Simulation summary

Hf2CuAl in I4/mmm (on the lattice of Ti2CuAl) was studied in r²SCAN+SOC, where its calculated energy gap equals 0.00 eV. Within r2SCAN, scheelite-type NaO$_4$I is found to have a calculated energy gap of 2.64 eV. When unstrained CuRhO2 (3-layer polytype, R-3m) is measured, the band gap is 1.9 eV (powder, absorption edge in diffuse reflectance). Within LDA, CuRhO2 in R-3m (on the lattice of NaRhO2) is found to have a calculated energy gap of 0.19 eV. Within PBE, tetragonal MgCd$_2$Te$_3$ in #119 is found to have a calculated energy gap of 1.12 eV. As measured, Y2O3 (cubic, Ia-3) has a band gap of 5.6 eV. A-type Y$_2$O$_3$ in #164 was studied in PBE, where its calculated energy gap equals 4.19 eV. Experiment gives unstrained MgB2 (P6/mmm) a band gap of 0 eV (a metal, no gap). AlB2-type MgB$_2$ in #191 (-1% uniaxial deformation along [11$\bar{2}$0]) was studied in PBE, where its calculated energy gap equals 0.00 eV. Experiment gives Si0.5Ge0.5 (alloy, amorphous) an optical gap of 1.45 eV (film, hydrogenated a-Si,Ge:H, about 50 at.% Ge, glow discharge, Tauc plot). SiGe in P-3m1 (+3% biaxial strain in the (0001) plane) was studied in LDA, where its calculated energy gap equals 0.00 eV. As measured, unstrained CaSe (Fm-3m) has a band gap of 3.85 eV. Within HSE06, rock-salt CaSe in Fm-3m (+3% uniaxial strain along [001], other dimensions held) is found to have a calculated energy gap of 3.02 eV. MgMoN2 in P63/mmc (at 4 GPa) was studied in HSE06@PBE, where its calculated energy gap equals 1.38 eV. Within rSCAN, cubic Be$_4$Te$_3$S in #215 is found to have a calculated energy gap of 2.24 eV. Experimentally, unstrained ZnSe (zincblende, F-43m) has a band gap of 2.7 eV (298 K). ZnSe ([111] axis strained by +2%, remaining dimensions unchanged) was studied in HSE06@PBE, where its calculated energy gap equals 2.25 eV. Within GW (G₀W₀@PBEsol), trigonal Li$_2$ZrN$_2$ in #164 ((0001) in-plane biaxial strain of +0.8%) is found to have a calculated energy gap of 2.71 eV.